First-principles data

r2SCAN run on Nb2Cr2C3 (Cmcm) finished: volume = 10.8 Å^3/atom
r2SCAN run on cubic yttrium indium carbide (Y6In2C) (Fm-3m, cubic) finished: ΔHf = -0.53 eV atom⁻¹
r²SCAN+U run on tetragonal barium tungstate finished: K0 = 63 GPa [experimental value: bulk modulus = 52 GPa (scheelite, 300 K, powder x-ray diffraction under pressure)]
r²SCAN, for the best-conducting or the mean polarisation run on orthorhombic intermetallic NbW (Cmmm, orthorhombic) (remark: above a zero of ε1 at 3.78 eV that is too damped to count) finished: lowest plasmon energy (best-conducting or mean polarization) = 10.60 eV
r²SCAN+rVV10 run on NiAs-type beryllium telluride finished: K0 = 71 GPa [experimental value: BeTe (zinc blende (B3), F-43m): bulk modulus = 66.8 GPa (powder, 300 K)]
r²SCAN+rVV10 run on trigonal zinc hafnium nitride (ZnHfN2) (P3m1, trigonal) finished: maximum acousto-optical figure of merit n⁶p²/(ρv³) for longitudinal sound waves = 3.34 10⁻¹⁵ s³/kg, maximum Brillouin figure of merit n⁷p²/(ρv) = 70.9 10⁻⁹ m² s/kg, dn_avg/dP = -1.16 10⁻³ per GPa, largest stress-optical coefficient = 8.50 per TPa
r2SCAN run on rhombohedral calcium manganese telluride (CaMnTe2) (R-3m, rhombohedral) finished: site magnetic moment (max.) = 4.55 μB, volume magnetization μ0M = 0.00 T, energy by which FM order is favored over the best competing order = -5 meV per magnetic atom
r2SCAN run on orthorhombic titanium copper nitride (Ti4CuN2) (Cmcm, orthorhombic) finished: ΔHf = -1.25 eV atom⁻¹
r²SCAN+rVV10 run on monoclinic Bi3AsTe6 (Pm, monoclinic) finished: volume = 33.4 Å^3/atom
r2SCAN run on cubic intermetallic Ca4MgPb3 (Im-3m, cubic) finished: density = 5.59 g cm⁻³, decomposition energy ΔEd (compound minus competing phases) = 118 meV atom⁻¹, crystal binding energy relative to isolated atoms = 2.84 eV atom⁻¹, density of states at the Fermi level = 0.52 per eV per atom
r2SCAN run on monoclinic neodymium copper telluride (NdCuTe2) (P21/c, monoclinic) (remark: 4f levels left out) finished: calculated Kane energy EP of the lowest direct interband transition = 0.90 eV
Boltzmann equation in r²SCAN run on orthorhombic ordered Mg0.75Cd0.25S (Pmn21, orthorhombic), temperature: 300 finished: BTE-calculated mean phonon thermal conductivity κph at room temperature using the r²SCAN functional = 8.90 W/(m·K), r2SCAN BTE phonon thermal conductivity κph in the direction of poorest heat conduction at room temperature = 7.93 W/(m·K), ratio of maximum to minimum directional lattice thermal conductivity at room temperature from the Boltzmann transport equation with the r2SCAN functional = 1.19, r2SCAN average phonon linewidth-to-frequency ratio at room temperature = 1.0 %, wave-like tunneling fraction of the lattice thermal conductivity at room temperature calculated with r2SCAN = 2.15 %
r2SCAN run on Er3Ni3Cu (Cmcm) finished: unscreened plasma frequency ωp from the r²SCAN functional = 3.14 eV, r2SCAN resistivity of a square wire of width 8 nm at room temperature = 29.3 uOhm cm, phonon-limited resistivity at 77 K from the Ziman formula (r2SCAN) = 9.20 uOhm cm, electron transport lifetime τtr at room temperature (Drude model, r2SCAN) = 10.7 fs, phonon-limited (1/ρ)(dρ/dT) at room temperature from r2SCAN = 0.347 % per K, ratio of the largest to the smallest principal resistivity calculated with r2SCAN = 4.45
r2SCAN run on monoclinic zirconium nickel silicide (Zr2NiSi) (P21/m, monoclinic), (2 0 -1) slab, spin-restricted finished: vacuum work function = 3.69 eV
r2SCAN run on orthorhombic intermetallic Y4Ga3Sn (Imm2, orthorhombic) finished: density = 5.72 g cm⁻³, decomposition energy ΔEd (compound minus competing phases) = 20 meV atom⁻¹, crystal binding energy relative to isolated atoms = 4.31 eV atom⁻¹, density of states at the Fermi level = 0.52 per eV per atom
r2SCAN run on monoclinic Cs2NdP5O15 (1 1 0) (Cc, monoclinic) (remark: may be polar) finished: specific surface energy = 0.74 J/m^2
r²SCAN's bands with HSE06+D3's correction to the gap (with spin-orbit coupling) run on Y2TeSe2 (Immm), temperature: 600, carriers: holes, doping: 19 finished: calculated fundamental gap including spin–orbit effects = 1.81 eV
r²SCANh run on orthorhombic lead titanium oxide (PbTi2O6) (Pbcn, orthorhombic) finished: calculated minimum direct energy gap = 3.27 eV, calculated fundamental gap including spin–orbit effects = 3.19 eV, density = 6.62 g cm⁻³, decomposition energy ΔEd (compound minus competing phases) = 13 meV atom⁻¹
HSE06 run on perovskite lanthanum titanium trioxide (Pnma, orthorhombic) finished: HSE06 maximum zone-center phonon frequency without the non-analytical term correction = 685 cm-1, Raman scattering efficiency of the strongest peak above 50 cm⁻¹ (HSE06) = 764.1 10⁻⁹ per cm and steradian, HSE06 differential Raman cross section per unit volume summed over all non-LO lines above 50 cm⁻¹ = 2822.2 10⁻⁹ per cm and steradian, area of the dominant Raman line normalised to that of the whole spectrum, from the HSE06 hybrid functional = 27 % [experimental value: highest zone-centre phonon = 655 cm⁻¹ (300 K, polarized micro-Raman)]
HSE06 run on monoclinic gallium aluminum nitride (GaAl2N3) (Cm, monoclinic) finished: calculated minimum direct energy gap = 4.71 eV, calculated fundamental gap including spin–orbit effects = 4.71 eV, density = 4.28 g cm⁻³, decomposition energy ΔEd (compound minus competing phases) = 6 meV atom⁻¹ [experimental value: GaAl2N3 (alloy, P63mc): band gap = 4.87 eV (film, optical transmittance and reflectance)]
HSE06 run on Sb2Cl7F3 (C2) finished: Nv*K* (electrons, HSE06) = 1, HSE06 electron effective mass along the lightest direction = 0.51 m₀, HSE06 electron effective mass along the heaviest direction = 1.22 m₀, HSE06 minimum direct CB1–CB2 splitting near the CBM = 0.75 eV, assured n-type complexity factor calculated with the HSE06 hybrid functional = 1, assured conduction-band density of states effective mass at the HSE06 level = 0.80 m₀
HSE06 run on trigonal strontium silver selenide (SrAg2Se2) (P-3m1, trigonal) finished: calculated Eg = 1.47 eV
r2SCAN run on LuPt5 (Cmmm) finished: shear modulus G = 74 GPa, Young's modulus = 198 GPa
r²SCAN+rVV10 run on RhZn6 (Cmmm), (221) surface finished: specific surface energy = 1.38 J/m^2